DFT results

cubic rubidium zinc fluoride, applied [110]–[001] shear of +0.75% by HSE06@PBE -> calculated E_g (direct) 7.456 eV
RbLiTa₂O₆ (R32) by SevenNet-l3i5 (machine-learned potential) -> formation enthalpy -2.56 eV atom⁻¹
BiInGa₂O₆ (P3̄m1) by HSE06 -> calculated band gap 2.07 eV
rock-salt LaAs (Fm-3m) by PBE (remark: doubtful) -> average DOS within approximately ±0.2 eV of the Fermi level 0.085 states/eV per atom
lithium indium oxide (Pna2₁), under 4 GPa pressure by PBEsol (remark: doubtful: it includes the strain energy of another functional's geometry) -> H − H(P6̄m2) 5.06 meV per atom
TiSeTe, 2D sheet by PBEsol+SOC -> calculated band gap 0.00 eV
ScNbSn₄ (I422) by r²SCAN+rVV10 -> average DOS within approximately ±0.2 eV of the Fermi level 0.649 states/eV per atom
Mn5Si3-type pentatantalum trisilicide, biaxial ε_∥ = -1%, (0001) plane by PBE -> average DOS within approximately ±0.4 eV of the Fermi level 0.609 states/eV per atom, total energy per atom referenced to zero strain 4.809 meV per atom, mean in-plane stress (negative in compression) -4.817 GPa
ordered Zn₃P₀.₅As₁.₅ (R3̄m) by PBEsol -> ρ 5.577 g/cm^3, average nearest-neighbor distance 2.461 Å, a-axis lattice constant 8.106 Å, lattice parameter c 10.17 Å, mean Zn-site bond distance (CN = 4) 2.503 Å
chalcopyrite silver aluminum diselenide by revPBE+D3(BJ) -> calculated E_g (direct) 1.206 eV; vs measured: band gap 2.7 eV (powder, diffuse reflectance)
ZrSnSe₄ (Imma) by MACE-MPA-0 (machine-learned potential) -> G_VRH 14.20 GPa, VRH-averaged elastic modulus E 35.91 GPa, Poisson's ratio (Hill) 0.264, aggregate compressional wave velocity V_P 2.932 km s⁻¹, transverse elastic wave velocity in the polycrystal 1.659 km s⁻¹, Debye temperature from elastic constants 180.5 K
Cu₇Al₂Ga₂ (P6̄m2), +2% uniaxial strain parallel to [11̄00] by PET-MAD-S 1.6 (machine-learned potential) -> average volume per atom 13.2 Å^3/atom
NbW3S8 (P-6m2), -1% biaxial strain in the (0001) plane by LDA -> average DOS within approximately ±0.4 eV of the Fermi level 0.186 states/eV per atom, total energy per atom referenced to zero strain 3.442 meV per atom, mean in-plane stress (negative in compression) -3.219 GPa
InGaAl2S6 (P-3m1) by LDA -> directionally averaged hole effective mass (harmonic mean) 0.282 m_e
MoNb₂N₃ (C2/m) by SevenNet-l3i5 (machine-learned potential) (remark: doubtful: it relaxed to a cell whose proportions differ from the given one's by over 8%) -> formation enthalpy -0.66 eV atom⁻¹
bismuth nickelate (R3c) by PBE -> formation enthalpy -0.96 eV atom⁻¹
Mg₃Al₄ (C2/m), biaxial ε_∥ = +2%, (001) plane by LDA -> calculated band gap 0.00 eV
Cr2SeTe (P4mm) by LDA (VWN) -> total magnetic moment per atom 0.10 Bohr magnetons per atom
Sn₂WReS₈ (Pmm2) by PET-OMat-S (machine-learned potential) (remark: doubtful: the cells may differ in a second way, such as a distortion that only some of them made, so their differences needn't come from the stated change) -> average volume per atom 21.4 Å^3/atom
Pd₃Co₃Si₂Ge (Pm), applied [001]–[010] shear of +2.25% by PBEsol -> average nearest-neighbor distance 2.301 Å, min. Si–1NN distance 2.198 Å, longest Si–neighbour distance in the first coordination sphere 2.742 Å
CoCr2O4 (F-43m), -2.25% biaxial strain in the (111) plane by PBEsol -> total magnetic moment per atom 0.85 Bohr magnetons per atom; vs measured: unstrained CoCr2O4 (spinel, Fd-3m): saturation moment per atom 0.0257 μB
CsCl-type nickel monoaluminide, biaxial ε_∥ = +0.5%, (001) plane by MACE-MPA-0 (machine-learned potential) (remark: without LO-TO splitting) -> highest optical phonon frequency at Γ 273 cm⁻¹
hexagonal YAlO3 (P63/mmc) by PBE -> calculated band gap 3.57 eV
Zr₂InC MAX phase, -1% uniaxial strain parallel to [0001] by r2SCAN -> average volume per atom 18.3 Å^3/atom
NaSb (F4̄3m) by PBE -> average volume per atom 42.7 Å^3/atom; vs measured: NaSb (P21/c): volume 29.80 Å³/atom (diffraction)
Ga3Al3NP5 (Cm), +2% uniaxial strain along [010] by PBE0@PBE -> calculated band gap 1.32 eV
Co₁₂Zn₂Sb₃P₄ (P6̄) by PBE -> largest on-site spin moment 0.340 Bohr magnetons
RbInS₂ (I4̄2d) by PBEsol -> a-axis lattice constant 7.362 Å, lattice parameter c 8.753 Å, ρ 3.702 g/cm^3, average nearest-neighbor distance 2.664 Å, min. In–1NN distance 2.466 Å, longest In–neighbour distance in the first coordination sphere 2.466 Å
Ti₃HfCP₃ (R3m), -4.5% uniaxial strain parallel to [0001] by PET-OMat-S (machine-learned potential) -> average volume per atom 14.5 Å^3/atom
silicon carbide (P6̄m2) by PBE -> average volume per atom 10.8 Å^3/atom; vs measured: SiC (R3m): volume 10.33 Å³/atom (diffraction)
Ba₂NbSnO₆ (I4/m) by r2SCAN -> average volume per atom 14.9 Å^3/atom
titania (P3₁21), uniaxial strain ∥ [0001]: +1%, transverse dimensions constant by LDA (remark: doubtful) -> directionally averaged hole effective mass (harmonic mean) 1.612 m_e; vs measured: unstrained TiO2 (anatase, I41/amd): hole mass 0.8 m_e (298 K)